Computed values

Calculations on a free-standing 2D crystal of GeSb2Se2Te2 (space group R3m) (1-layer-thick film) with PW91 yield a calculated smallest direct gap of 0.775 eV.
With DFT-r2SCAN, we obtain for a sheet of Hf2ZrTiS8 an ionization energy of 6.6 eV.
Calculations on the (11-20) surface plane of ZrSiC2 (space group R3m) (6.6 Å thick layer) with DFT-PBEsol yield an electron affinity of 2.9 eV.
With DFT-r2SCAN, we obtain for the (11-20) surface of CuInO2 (space group P3m1) (7.0 Å film) a density of states within about 0.2 eV of the Fermi level of 0.578 states/eV per atom.
With DFT-PBEsol, we obtain for HfZr2N3 (space group I4/mmm) a lowest optical phonon at the zone centre (negative if imaginary) of 144.5 cm⁻¹.
Calculations on BAlN2 (space group P-4m2) (biaxially strained by -1% in the ordered crystal's own (001) plane) with PBE0 yield a calculated widest gap near the Fermi level of 5.225 eV and a calculated gap between filled and empty levels of 5.225 eV.
Calculations on a sheet of Sb3Ga3Se6Te2S with DFT-PBEsol (remark: doubtful) yield an electron affinity of 4.4 eV.
When CoFe (phase not stated) is measured, the band gap is 0 eV (metallic, no gap). Calculations on CoFe (space group R-3m) with WC yield a calculated band gap of 0.0 eV.
With DFT-PBEsol, we obtain for Ti replacing Zr (6-fold site) in Zr4Ni2N (space group Fd-3m) (on 1 of 16 sublattice sites) a substitution energy of -0.1 eV.
Calculations on H3OF (space group Pnma) with PBE+D3(BJ) yield an energy of formation of -1.4 eV/atom.
Calculations on a neutral Cu-site vacancy in Al2Cu (space group P-3m1) (27-site supercell, μ_Cu at the Cu-rich limit) with DFT-PBE yield a defect formation energy of 0.8 eV.
As measured, InTe (P63/mmc) has a band gap of 1.8 eV (film, 2 layers, scanning tunnelling spectroscopy). Calculations on a free-standing 2D crystal of InTe (indium(II) telluride) (space group P-6m2) (2 ML) with HSE06+D3(BJ) yield a calculated band gap of 1.6 eV.
Measurements on ZnSiO3 (phase not stated) find a formation enthalpy of -294.6 kcal/mol (298 K). Calculations on ZnSiO3 (zinc metasilicate) (space group C2/m) with DFT-PBE yield an energy of formation of -2.1 eV/atom.
Calculations on the (11-20) surface plane of WSiC2 (space group P3m1) (4.6 Å thick layer) with DFT-r2SCAN yield a work function of 4.4 eV.
Measurements on GeSe0.75S0.25 (alloy, Pnma) find a band gap of 1.27 eV (nanostructure, diffuse reflectance). Calculations on ordered GeSe0.75S0.25 (space group R3m) with rev-vdW-DF2 yield a calculated band gap of 0.2 eV.
With DFT-PBEsol, we obtain for a neutral Al-site vacancy (site 4 of 8) in Ti3TaAl8 (space group Imm2) (24 atoms/cell) a mean outward shift of the defect site's first shell of neighbours of -0.042 Å and a largest shift of a host atom of 0.094 Å.